Q: What does DFT (r2SCAN) give for hexagonal Ca3ZnAl3In2 (space group No. 189)?
A: The resistivity from phonons at 300 K (in the basal plane) is 37.44 μΩ cm, the resistivity from phonons at 300 K (along c) is 19.82 μΩ cm, the electron-phonon coupling constant λ is 0.349 and the electrons' mean free path at 300 K is 8.378 nm.

Q: What does hybrid DFT (HSE06) give for tetragonal Cs2CaCl2I2 (space group No. 139) (+1.5% uniaxial strain along [100])?
A: The calculated smallest direct gap is 5.375 eV.

Q: What does DFT (r2SCAN) give for beta′-TiCu4?
A: The energy of formation is -0.09 eV/atom.
Experimentally, TiCu4 (Pnma) has a formation enthalpy of -27.65 kJ/mol (calorimetry).

Task: estimate the hybrid DFT (HSE06) result for Nb4AsP3 (space group Pmm2) (-1.5% biaxial strain in the (001) plane).
Answer: lowest optical phonon at the zone centre (negative if imaginary) 87.35 cm⁻¹

Task: estimate the DFT-PBEsol result for rhombohedral Zr2Mo3Ir (space group No. 166).
Answer: volume 17.4 Å³/atom

Q: What does DFT (r2SCAN) give for trigonal MnSeF (space group No. 156) (+2.25% shear strain between [11-20] and [1-100])?
A: The net moment is 1.33 μB/atom.

Q: What does DFT (r2SCAN) give for Ba3OS2 (space group P-3m1) (+2.4% uniaxial strain along [1-100], other dimensions held) (remark: without LO-TO splitting)?
A: The top optical phonon is 293 cm-1.

Task: estimate the MACE-MPA-0 (machine-learned potential) result for trigonal CsCdTlCl6 (space group No. 149).
Answer: elastic constant C44 3.34 GPa, Poisson's ratio (Hill average) 0.281, longitudinal speed of sound in a polycrystal 2.047 km/s, transverse speed of sound in a polycrystal 1.130 km/s and elastic Debye temperature 112.1 K